Calculated properties

MS1 gives Zr₂Ru₃NiSi₂Ge (Amm2) a volume per atom of 15 A^3/atom. r2SCAN gives Sr₄Pt₂Au (R-3m) a volume per atom of 29 A^3/atom. SevenNet-0 (machine-learned potential) gives LaY3Hf2Zr2O14 (C2/m) a volume per atom of 14 A^3/atom. PET-OMat-S (machine-learned potential) predicts that RuZnCd₅ (Immm) has a volume per atom of 20 A^3/atom. PET-OMat-S (machine-learned potential) gives RhGaSb (F-43m) a volume per atom of 20 A^3/atom. PBEsol predicts that Sr5Si4 (C2/m) has a volume per atom of 28 A^3/atom. r2SCAN+D3(BJ) gives α-quartz germanium dioxide (P3₁21) a volume per atom of 13 A^3/atom. Experiment gives it a volume of 13.53 Å³/atom (diffraction). PET-OMAD-S (machine-learned potential) predicts that La2AgSi2 (C2/m) has a volume per atom of 23 A^3/atom. r2SCAN+D3(BJ) gives TaMo₂S₃Se₃ (Cm) a volume per atom of 20 A^3/atom. r2SCAN+rVV10 predicts that Zr4N5 (C2/m) has a volume per atom of 13 A^3/atom. PBEsol gives Sr₂Ag₂ZrS₅ (C2/m) a volume per atom of 22 A^3/atom. r2SCAN gives Ca₂RuGa (R3m) a volume per atom of 28 A^3/atom.